First-principles data

Q: What does a Pourbaix diagram (r2SCAN, with tabulated energies of ions and oxides) give for Ag24MnSb7O32 (C2) (pH: 7)?
A: The Pourbaix decomposition energy at pH 7 and 1.23 V is 0.11 eV/atom, the fraction of atoms, not counting oxygen and hydrogen, that pass into solution or the gas phase at pH 7 and a potential of 1.23 V is 97 % and the volume ratio of oxygen-containing solid products to the parent phase at pH 7 and 1.23 V is 0.0.

Q: What does a Pourbaix diagram (r2SCAN, with tabulated energies of ions and oxides) give for zinc selenide (ZnSe) (pH: 7)?
A: The Pourbaix decomposition energy at pH 7 and 1.23 V is 2.57 eV/atom, the fraction of atoms, not counting oxygen and hydrogen, that pass into solution or the gas phase at pH 7 and a potential of 1.23 V is 100 % and the volume ratio of oxygen-containing solid products to the parent phase at pH 7 and 1.23 V is 0.0.